Simulation summary

GdFe2Si2 [I4/mmm] / DFT (PBEsol) / volume 14.6 Å3/atom
Se4O9 [R-3] / HSE06+D3(BJ) / volume 12.2 Å3/atom
Sn3STe2 [Cm] / PET-OMat-S (machine-learned potential) / volume 30.5 Å3/atom
D022 Pd3Nb, -1.5% biaxial strain parallel to (110) / HSE06 hybrid DFT / volume 14.9 Å3/atom; vs measured: unstrained Pd3Nb (I4/mmm): volume 14.90 Å³/atom (diffraction)
Al2CdZn2 [I4/mmm] / HSE06 hybrid DFT / volume 18.5 Å3/atom
tetra-auricupride (CuAu), +2% uniaxial strain parallel to [110] / r2SCAN meta-GGA / volume 14.5 Å3/atom; vs measured: unstrained CuAu (P4/mmm): volume 14.39 Å³/atom (diffraction)
ordered Pd4Te0.5S0.5 [P-4] / PET-MAD-S 1.6 (machine-learned potential) / volume 16.1 Å3/atom
CaRh2TlSi [I4mm], at 5 GPa / HSE06 hybrid DFT / volume 18.5 Å3/atom
InCaSeS [R3m] / DFT (PBEsol) / volume 23.9 Å3/atom
GaCu2BTe4 [I-4], -1% uniaxial strain parallel to [100] / DFT (PBEsol) / volume 23.8 Å3/atom
ordered Rb0.5Cs0.5ZnP [P-3m1] / DFT (PBEsol) / volume 26.4 Å3/atom
VTi4HfN6 [P3m1] / PET-OMat-S (machine-learned potential) / volume 9.8 Å3/atom
antifluorite lithium oxide, -0.5% uniaxial strain parallel to [001] / DFT (PBEsol) / volume 8.0 Å3/atom; vs measured: unstrained Li2O (Fm-3m): volume 8.18 Å³/atom (diffraction)
PbLa2SrO6 [R-3] / WC / volume 16.9 Å3/atom
ordered Sc0.5Al0.5YN2 [I-4] / DFT-LDA / volume 14.5 Å3/atom
Hf2OSe [P63/mmc] / r2SCAN meta-GGA / volume 15.3 Å3/atom